With Stillinger-Weber (force field), we obtain for ordered CdS0.6Se0.4 in No. 160 ((0001) biaxial strain, ε = +2%) an atomic volume of 27 A^3/atom.
With DFT (PBEsol), we obtain for ZrV3O8 in C2/m (-3% uniaxial strain along [010]) an atomic volume of 10 A^3/atom.
Calculations on Ga6Gd4NiSi6 in No. 229 with PBE+U yield an atomic volume of 18 A^3/atom.
Calculations on WMo3Si8 in C2/m (+1.6% biaxial strain in the (001) plane) with SevenNet-l3i5 (machine-learned potential) yield an atomic volume of 14 A^3/atom.
In experiments on unstrained GaP (F-43m), the volume is 20.24 Å³/atom (diffraction). Calculations on cubic GaP (uniaxial strain ε = +1% along [110]) with PET-OMat-S (machine-learned potential) yield an atomic volume of 21 A^3/atom.
Calculations on ordered Si0.5Ge0.5 in No. 51 ((010) biaxial strain, ε = -3%) with DFT (PBE) yield an atomic volume of 21 A^3/atom.
In experiments on OPb (P4/nmm), the volume is 19.88 Å³/atom (300 K, diffraction). Calculations on OPb in No. 31 with rev-vdW-DF2 yield an atomic volume of 19 A^3/atom.
Calculations on HfTiO4 in P21 with PET-MAD-S 1.6 (machine-learned potential) yield an atomic volume of 11 A^3/atom.
With DFT (PBE), we obtain for LaRbS6Sn2 in No. 123 an atomic volume of 26 A^3/atom.
Calculations on PtSe4Sn in No. 10 with PBE+D3(BJ) yield an atomic volume of 22 A^3/atom.
Experiment gives O3SrZr (Pnma) a volume of 13.79 Å³/atom (diffraction). With DFT (PBEsol), we obtain for cubic perovskite O3SrZr an atomic volume of 14 A^3/atom.
Calculations on HORb in No. 11 ((010) biaxial strain, ε = +1.5%) with DFT (PBEsol) yield an atomic volume of 17 A^3/atom.
Experiment gives unstrained C3La2 (I-43d) a volume of 17.14 Å³/atom (diffraction). With DFT (PBE), we obtain for Pu2C3-type C3La2 (uniaxial strain ε = -1.5% along [111]) (remark: doubtful: the cells may differ in a second way, such as a distortion that only some of them made, so their differences needn't come from the stated change) an atomic volume of 17 A^3/atom.
Calculations on ordered In0.75Ga0.25Se in No. 156 ((0001) biaxial strain, ε = +1%) with PBE+D3(BJ) yield an atomic volume of 29 A^3/atom.
With DFT (PBEsol), we obtain for GeO6PbZn2 in No. 146 an atomic volume of 11 A^3/atom.
With DFT (PBE), we obtain for Fe2Mn2Ni5Pt in No. 99 an atomic volume of 12 A^3/atom.
With rigid-ion Morse (force field), we obtain for MgZn3O4 in P3m1 an atomic volume of 12 A^3/atom.
Calculations on ordered Ge0.25Si0.75C in No. 156 ((0001) biaxial strain, ε = -0.75%) with GFN1-xTB (tight binding) yield an atomic volume of 11 A^3/atom.
With PET-OMAD-S (machine-learned potential), we obtain for W3Ru in P2/m an atomic volume of 15 A^3/atom.
Experimentally, unstrained Cs (Im-3m) has a volume of 111.66 Å³/atom (78 K, diffraction). With PBE+SOC, we obtain for Cs-I ((111) biaxial strain, ε = -3%) an atomic volume of 80 A^3/atom.
Calculations on HfN3Zr2 in No. 71 ((100) biaxial strain, ε = -1%) with PET-OMat-S (machine-learned potential) yield an atomic volume of 12 A^3/atom.
Calculations on BrCs3I2 in No. 123 with DFT (PBE) yield an atomic volume of 48 A^3/atom.
Measurements on AlNi (Pm-3m) find a volume of 11.96 Å³/atom (diffraction). Calculations on B2 AlNi with MS2 yield an atomic volume of 12 A^3/atom.
Calculations on Hg3S2Se in No. 44 with revPBE+D3 yield an atomic volume of 27 A^3/atom.